Calculated properties

r2SCAN+rVV10 gives potassium sulfide (K₂S) (space group P6̄2m) an incompressibility of 24 GPa.
r2SCAN gives Ti₉Ta₃Pd₂Au₁₄C₈ (space group P3̄m1) an incompressibility of 175 GPa.
r2SCAN gives mullite-type Bi₂Fe₄O₉ an incompressibility of 89 GPa. Experimentally, it has a bulk modulus of 74 GPa (X-ray diffraction in a diamond anvil cell).
r2SCAN+rVV10 predicts that Ca₃SbO (space group Pm3̄m) has an incompressibility of 64 GPa.
r2SCAN predicts that Ni₃SiBi₂ (space group P6₃/mmc) has an incompressibility of 63 GPa.
r2SCAN+rVV10 predicts that Te₇O₆F₃₀ (space group P1̄) has an incompressibility of 19 GPa.
r2SCAN predicts that sudburyite (palladium antimonide) (space group P6₃/mmc) has an incompressibility of 115 GPa.
r2SCAN gives AgTi₃S₆ (space group P3̄1m) an incompressibility of 54 GPa.
r2SCAN predicts that Pd₄Al (space group I4/m) has an incompressibility of 183 GPa.
r2SCAN+rVV10 gives RePt2 (space group P-3m1) an incompressibility of 321 GPa.
r2SCAN+rVV10 predicts that CsCu₃S₂ (space group P3̄m1) has an incompressibility of 21 GPa.
r2SCAN gives Sc₃V₇C₈ (space group I4/m) an incompressibility of 214 GPa.
r2SCAN gives Cu₃Pt₃Ru₄Ir₂O₂₄ (space group P2) an incompressibility of 214 GPa.
r2SCAN+rVV10 predicts that Be₂SnSiAs₄ (space group Pc) has an incompressibility of 76 GPa.
r2SCAN gives K₂CaHgF₆ (space group R3) an incompressibility of 40 GPa.
r2SCAN gives Ag₂MgGeO₄ (space group Pc) an incompressibility of 97 GPa.